crystal  space group  functional  volume [A^3/atom]  expt.
ZnInTe (zinc indium telluride)  P3m1  r2SCAN+rVV10  28.9  -
Si2S5  P1  r2SCAN+rVV10  24.4  -
BiTeS4  C2/m  r2SCAN+rVV10  25.7  -
BaCoP2O7  P-1  r2SCAN+U  13.1  volume = 12.73 Å³/atom (diffraction)
SbBSeS₃  P-1  r2SCAN+rVV10  24.4  -
LiCoTaS₃ (lithium cobalt tantalum sulfide)  P3m1  r2SCAN+rVV10  16.1  -
Sn2WO4  Pbam  r2SCAN+rVV10  15.2  -
Ba₃PdSe₄ (barium palladium selenide)  Pmmm  r2SCAN+rVV10  31.6  -
orthorhombic ZnSnN2  Pna21  r2SCAN+rVV10  13.3  -
NiFe₂O₄ (nickel iron oxide)  C2/m  r2SCANh  10.3  -
PtGaAl  F-43m  PBEsol  17.1  -
AlMo3N5  P-1  r2SCAN  10.2  -